DFT results

HfTaSe2Te2 (space group P2/m) | r2SCAN+rVV10+SOC (remark: doubtful: it includes the strain energy of another functional's geometry) | ΔE_f: -0.9 eV atom⁻¹
(110) HgTl surface (space group Pm-3m), 13.3 Å film | r2SCAN+SOC | specific surface energy: 0.3 J m⁻²
Cs4Fe2O5 (space group C2/c), Zn_Fe center, 1 in 8 | HSE06 (remark: not the ground state) | theoretical gap between the highest occupied and lowest unoccupied levels: 1.687 eV | total spin moment m_s of the cell: 34 μ_B | maximum atom-resolved spin moment: 3.863 μ_B
Mg5RhCu4 (space group P4/mmm), Al_Mg center (site 2 of 3), 1 in 20 | PBEsol | N(E) within ~0.4 eV of E_F: 0.324 states/eV per atom
AgAsO3 (space group R-3) | PBEsol | average volume per atom: 12 A^3/atom; vs experimental value: AgAsO3 (Pca21): volume = 13.57 Å³/atom (diffraction)
Hf3Ti4C2N5 (space group R3m) | PET-OMat-S (machine-learned potential) | isotropic shear modulus μ (Hill approximation): 161.1 GPa | aggregate Young's modulus Y (VRH): 397.3 GPa | single-crystal elastic constant C11: 459.2 GPa | single-crystal elastic constant C12: 136.2 GPa | single-crystal elastic constant C13: 150.8 GPa | single-crystal elastic constant C33: 440.3 GPa
Ti3InO (space group Cmcm) | SCAN+rVV10 | N(E) within ~0.4 eV of E_F: 0.616 states/eV per atom
HfSn2Se6 (space group P-3m1), Vac_Se (q = 0) center (site 1 of 3), 36-atom cell, from the pure elements | rVV10 (remark: doubtful) | defect formation energy: 3.7 eV
L12 TiPd3 (space group Pm-3m), Sn substituting for Ti, 1 in 8 | PBEsol (remark: doubtful: the average over energy may be far from the value at the Fermi level itself, and can even change the other way) | N(E) within ~0.4 eV of E_F: 0.599 states/eV per atom
In3B2P2As3 (space group Cm), Si_P center (3-fold site), 1 in 6 | N12 | N(E) within ~0.4 eV of E_F: 0.128 states/eV per atom
FeCo4Ni8 (space group C2/m) | PET-OMat-S (machine-learned potential) | average volume per atom: 11 A^3/atom
MnAl (space group Pm-3m) | r2SCAN+rVV10 | N(E) within ~0.4 eV of E_F: 0.515 states/eV per atom | spin polarization near E_F: -36.75 % | maximum atom-resolved spin moment: 3.339 μ_B; vs experimental value: MnAl (τ, P4/mmm): ordered moment = 1.94 μB (for Mn)
HgZn2S2Se (space group R3m), As_S center (next to 4 Zn), 1 in 8 | r²SCAN (remark: doubtful: the moment doesn't fit the electron count, so bands are partly filled on this k-mesh) | total spin moment m_s of the cell: 0.553 μ_B | maximum atom-resolved spin moment: 0.072 μ_B
(110) Ca2CdAs2 surface (space group Cmc21), 12.4 Å film | HSEsol | theoretical bandgap energy: 1.2 eV; vs experimental value: bulk Ca2CdAs2 (Cmc21): band gap = 1.0 eV (UV/vis absorption)
(100) ZrCu2Si2 surface (space group I4/mmm), 9.3 Å film | PBEsol | N(E) within ~0.2 eV of E_F: 0.483 states/eV per atom
(010) FeNb2O6 surface (space group C2/m), 3.7 Å film | HSE06 | average nearest-neighbor distance: 1.842 Å | distance between the top and bottom atomic planes of the slab: 2.192 Å | minimum atomic pair distance r_min: 1.777 Å
VPdNi4 (space group F-43m), N_i (q = 0) center, 24-atom cell, from the pure elements | BEEF-vdW (remark: doubtful: it includes the strain energy of another functional's geometry) | defect formation energy: 1.7 eV
(10-10) Al5Si surface (space group P-62m), 16.9 Å film | LDA | specific surface energy: 1.1 J m⁻²
SrAuBiSe3 (space group P21/m), (010) surface, 12.2 Å film | HISS | theoretical bandgap energy: 1.9 eV
InGa2AlP4 (space group P3m1) | PBEsol+D3(BJ) (remark: doubtful: it includes the strain energy of another functional's geometry) | ΔE_f: -0.3 eV atom⁻¹
Au3In, film with its surfaces parallel to the (001) planes, about 10 Å thick, with Sn for the outermost In | HSE06 | theoretical bandgap energy: 0.0 eV
CaFeO2Cl (space group C2/m) | r²SCAN (remark: not the ground state) | a-axis lattice constant: 10.06 Å | b: 3.821 Å | unit-cell edge length c: 8.744 Å; vs experimental value: a = 9.969, b = 3.811, c = 8.735 Å (single crystal, 295 K, single-crystal X-ray diffraction, on the paper's own axes)
Cu7Si (space group Fm-3m), As substituting for Si, 1 in 4 | HSE06 | substitution energy: 0.3 eV
NbW2Mo (space group F-43m), Re_W center (next to 4 Mo and 4 W), 1 in 16 | r²SCAN | a-axis lattice constant: 6.378 Å | mean dopant–neighbour distance over the 8 closest atoms: 2.752 Å | relative change in mean atomic volume: -0.276 %
YScN2 (space group C2/m) | r²SCAN | a-axis lattice constant: 10.50 Å | b: 4.732 Å | unit-cell edge length c: 9.389 Å
CoAsO4 (space group Pnc2) | HSE06 | theoretical max. energy gap near E_F: 3.414 eV | theoretical gap between the highest occupied and lowest unoccupied levels: 3.414 eV
Pt2Pd5 (space group C2/m), Vac_Pd (q = 0) center (next to 9 Pd and 3 Pt), 28-atom cell | PBEsol | N(E) within ~0.4 eV of E_F: 1.599 states/eV per atom
(11-20) MgZnSSe surface (space group R3m), 8.0 Å film | HSE06@PBE | ionization energy: 6.7 eV
UNI, atomically thin sheet | GAM (remark: doubtful) | electron work function: 4.3 eV
Ti6Al2P (space group P-62m), P_Al (q = 0) center, 54-atom cell, from the pure elements | r²SCAN | defect formation energy: -2.4 eV
(100) Mg2Ga2Al3 surface (space group C2/m), 9.5 Å film | HSE06 | theoretical bandgap energy: 0.0 eV
Ta4Rh, (110) film, about 10 Å thick ({310} on the underlying cubic axes), with Ti for the outermost Ta | HSE06 | electron work function: 3.7 eV